crystal & symmetry & system & functional & remark & result & observed \\
\hline
La3NbO7 & Cmcm & - & HSE06@PBE & - & calculated band gap 4.75 eV & La3NbO7 (phase not stated): band gap = 3.9 eV (powder) \\
polar orthorhombic ZrO$_{2}$ & - & (100) face, 5.3-Å-thick slab & PBE0@PBE & - & electron affinity 2.51 eV & ZrO2 (phase not stated): electron affinity = 2.4 eV \\
ramsdellite MnO$_{2}$ & - & - & r2SCAN & not the ground state & net magnetic moment 1.00 μB/atom & - \\
HfSnGeSiO$_{8}$ & P$\bar{1}$, no. 2 & - & B3LYP & doubtful: it includes the strain energy of another functional's geometry & energy of mixing from Sn2GeSiO8 and Hf2GeSiO8 in the C2/m structure 8.571 meV/atom & - \\
Ge$_{5}$SiAsP$_{5}$ & Cm, no. 8 & - & PBEsol+D3(BJ) & doubtful & mean electron effective mass 0.35 m_e & - \\
Cs2PtCl3I3 & No. 160 & (11-20) slab, slab thickness = 12.1 Å & PBEsol & - & calculated smallest direct gap 1.111 eV & - \\
C49 TiSi$_{2}$ & Cmcm, no. 63 & (001) face, 3.5-Å-thick slab & LDA & - & mean distance to the nearest neighbour 2.420 Å; distance between the film's outermost nuclei 1.963 Å; shortest distance between two atoms 2.338 Å & - \\
Cu$_{3}$Si & I4/mmm, no. 139 & (100) face, 3.6-Å-thick slab & PBE & - & density of states within about 0.2 eV of the Fermi level 0.376 states/eV per atom & - \\
2H-SnS2 & P-3m1 & sheet, 3 layers & PBE+D3(BJ) & - & hole mass (harmonic mean over directions) 1.969 m_e & - \\
1T-PtSe$_{2}$ & - & -1.5% biaxial strain in the (0001) plane & PBE+D3(BJ) & - & density of states within about 0.4 eV of the Fermi level 0.260 states/eV per atom & - \\
ordered Ga$_{0.8}$Al$_{0.2}$Sb$_{0.6}$As$_{0.4}$ & Imm2, no. 44 & - & PBE & - & calculated band gap 0.00 eV & - \\
Zn$_{6}$S$_{4}$SeTe & P3m1, no. 156 & - & HSEsol & - & calculated widest gap near the Fermi level 1.130 eV; calculated gap between filled and empty levels 1.130 eV & - \\
olivine-type MgAl$_{2}$S$_{4}$ & - & germanium on the aluminum site (GeAl) (4-fold site), site fraction 1/8 & MACE-MPA-0 (machine-learned potential) & - & substitution energy 2.50 eV & - \\
SrPtAs & P6$_{3}$/mmc, no. 194 & (11$\bar{2}$0) face, 8.6-Å-thick slab & PBE & - & mean distance to the nearest neighbour 2.667 Å; distance between the film's outermost nuclei 6.835 Å; shortest distance between two atoms 2.408 Å & - \\
ordered Al$_{0.75}$In$_{0.25}$P$_{0.25}$As$_{0.75}$ & Amm2, no. 38 & - & GFN1-xTB (tight binding) & - & volume 22.6 Å³/atom & - \\
Mg$_{2}$Y$_{4}$Ge$_{3}$Sb & Amm2, no. 38 & - & PBEsol & - & volume 22.6 Å³/atom & - \\
Co4Al3Fe & Im-3m & - & EAM (force field) & - & volume 12.5 Å³/atom & - \\
CrB & Cmcm & neutral H interstitial, 24-atom cell, Cr-rich & MACE-MPA-0 (machine-learned potential) & - & formation energy 0.75 eV & - \\
CoNiSi$_{2}$ & P2$_{1}$, no. 4 & (100) face, 13.2-Å-thick slab & PBE & - & density of states within about 0.2 eV of the Fermi level 0.374 states/eV per atom & - \\
ordered GaSe$_{0.5}$S$_{0.5}$ & P3m1, no. 156 & 2D sheet, 2-layer stack & r2SCAN+D3(BJ) & doubtful & electron affinity 3.64 eV & - \\
Zr4TaC5 & I4/mmm & (110) surface, 9.2 Å film & PBE & - & density of states within about 0.2 eV of the Fermi level 0.199 states/eV per atom & - \\
Ti7NiSi8 & Cm & neutral Si vacancy (site 6 of 6), 32-atom cell, from the pure elements & LAK & doubtful: it includes the strain energy of another functional's geometry & formation energy 2.03 eV & - \\
ordered AlP$_{0.5}$Sb$_{0.5}$ & Cm, no. 8 & (010) face, 10.4-Å-thick slab & LDA & - & electron affinity 4.54 eV & - \\
stishovite (SiO2) & P42/mnm & B substituting for Si, 1 in 8 & r2SCAN & - & calculated widest gap near the Fermi level 6.107 eV; calculated gap between filled and empty levels 0.000 eV & undoped SiO2 (P42/mnm): optical gap = 8.75 eV (single crystal, 290 K, optical absorption threshold) \\
CsCuCl$_{2}$Br & Cmcm, no. 63 & (100) face, 10.8-Å-thick slab & PBE & - & work function 5.44 eV & - \\
2H-VTe$_{2}$ & - & 2D sheet, 4-layer stack & r2SCAN & - & electron affinity 4.87 eV & - \\
W3MoS4Te4 & Pm & neutral W vacancy (next to 2 Mo, 1 S and 5 Te), 24-atom cell, from the pure elements & PBE+D3(BJ) & - & formation energy 1.98 eV & - \\
ordered B$_{2}$CSe$_{0.5}$S$_{0.5}$ & - & 2D sheet & PBE & doubtful & electron affinity 3.23 eV & - \\
Hf4Zr4SiCN6 & P2/m & - & PBE & - & density of states within about 0.4 eV of the Fermi level 0.320 states/eV per atom & - \\
InGaS3 & R3c & (11-20) surface, 12.7 Å film & HSE06@PBE & doubtful: the cells may differ in a second way, such as a distortion that only some of them made, so their differences needn't come from the stated change & electron affinity 4.89 eV & - \\
Pb$_{4}$C$_{3}$Ge & P$\bar{4}$m2, no. 115 & neutral vacant lead site (VPb) (next to 4 C), 32 atoms/cell & PBEsol & doubtful & density of states within about 0.4 eV of the Fermi level 0.267 states/eV per atom & - \\
Mo$_{2}$Co$_{2}$Ni & I4/mmm, no. 139 & - & PBEsol & - & formation energy 0.11 eV/atom & - \\